Formula	Space group	Case	Functional	Remark	Result	measured
AlGa₄P₅	I4̄	cell parameters taken from Ga₄AlAs₅	HSE06	-	calculated energy gap 2.0 eV	-
InCu₂	Fd3̄m	-	PBEsol	-	electron-phonon resistivity at 300 K 7 μΩ-cm	-
MgPd₂Pt₂	Immm	-	PET-OMat-S (machine-learned potential)	-	mean atomic volume 16 Å³/atom	-
Sr3FeNb2O9	P-3m1	-	MACE-MPA-0 (machine-learned potential)	without LO-TO splitting	highest-frequency Γ mode without LO–TO splitting 751 cm^-1	-
Al₅Ir	Pmmm	-	HSE06	-	mean atomic volume 15 Å³/atom	-
PtCa₂H₄	I4/mmm	-	PET-OMAD-S (machine-learned potential)	-	bulk modulus B 56 GPa	-
CoPt3	Pm-3m	-3% biaxial strain in the (001) plane	PBEsol+DMFT	-	largest screened d-shell local moment in the paramagnetic phase 1.662 μ_B; maximum short-time (τ = 0) d-shell moment 1.932 μ_B; m*/m_band 3.318	-
Mo₄C₃Si	Pmm2	-	SevenNet-l3i5 (machine-learned potential)	-	ΔEf 0.0 eV atom⁻¹	-
Ni₄PdCo	Cmmm	+2.25% (001) biaxial strain	HSE06	doubtful: it relaxed to a cell whose proportions differ from the given one's by over 8%	mean atomic volume 13 Å³/atom	-
InAl₅As₆	P3̄1m	uniaxially strained by -1% along [11̄00]	r²SCAN	-	mean transverse strain ε_trans 0.303 %	-
niobium arsenide (NbAs)	I4₁md	+1.2% (100) biaxial strain	HSE06	-	mean atomic volume 17 Å³/atom	unstrained NbAs (I41md): volume = 17.39 Å³/atom (diffraction)
InAlS₂Se	Cc	-	PBEsol	-	static εr 8	-
NiCoHfSi₃	R3m	-	WC	-	DOS within ~0.2 eV of EF 0.348 states/eV per atom	-
HfGe	Fm3̄m	-	r²SCAN	-	mean atomic volume 20 Å³/atom	-
NiZr₂Y	P4mm	-	SCAN	-	mean atomic volume 22 Å³/atom	-
xenon (Xe)	P6₃/mmc	P = 4.5 GPa	sX-LDA	-	minimum optical phonon frequency ω_min at the Γ point (imaginary modes negative) 45.97 cm^-1	-
dicobalt nitride (Co₂N)	Pnnm	+2.4% (001) biaxial strain	LDA	-	mean atomic volume 9 Å³/atom	unstrained Co2N (Pnnm): volume = 9.52 Å³/atom (diffraction)
Y4Zr4Pb3Sb	I4mm	-	HSE06	-	mean atomic volume 26 Å³/atom	-
LaCu2BiO2S2	P4mm	-	LDA	-	calculated smallest direct gap 0.704 eV	-
RbSbO₂	C2/c	-	MACE-MPA-0 (machine-learned potential)	-	mean atomic volume 22 Å³/atom	-
KRbSe	Pnma	-	mBEEF	-	conduction-band effective mass 0.32 mₑ	-
Cu2Sn	P-3m1	-	PBEsol+D3	-	DOS within ~0.2 eV of EF 0.320 states/eV per atom	-
GaRhSr	P4/nmm	-	LDA	without LO-TO splitting	highest-frequency Γ mode without LO–TO splitting 239 cm^-1	-
SnPb₂MgSe₄	C2/m	P = 3 GPa	PBEsol	-	mean atomic volume 25 Å³/atom	-
CaPdBi2O6	R3	-	SevenNet-l3i5 (machine-learned potential)	-	bulk modulus B 94 GPa	-
GaZnTaHf	I4̄m2	-	PBEsol	without LO-TO splitting	highest-frequency Γ mode without LO–TO splitting 219 cm^-1	-
Al2ZrO5	Cmcm	-	r²SCAN+D3(BJ)	-	mean atomic volume 11 Å³/atom	-
ZnBe₂MgSeS₃	Cm	-	DD-RSH-CAM	-	calculated energy gap 4.2 eV	-
ZnLa₂Ca	P4/mmm	(100) in-plane biaxial strain of +1.6%, no out-of-plane cell relaxation	HSE06	-	minimum optical phonon frequency ω_min at the Γ point (imaginary modes negative) 75.72 cm^-1	-
ThCr2Si2-type Ni₂LaAs₂	-	+0.75% (001) biaxial strain	PET-MAD-S 1.6 (machine-learned potential)	-	mean atomic volume 17 Å³/atom	-
AlB2-type tungsten diboride	-	-	WC	-	DOS within ~0.4 eV of EF 0.435 states/eV per atom	-
OsNbSb	F4̄3m	-	MACE-MPA-0 (machine-learned potential)	-	bulk modulus B 218 GPa	-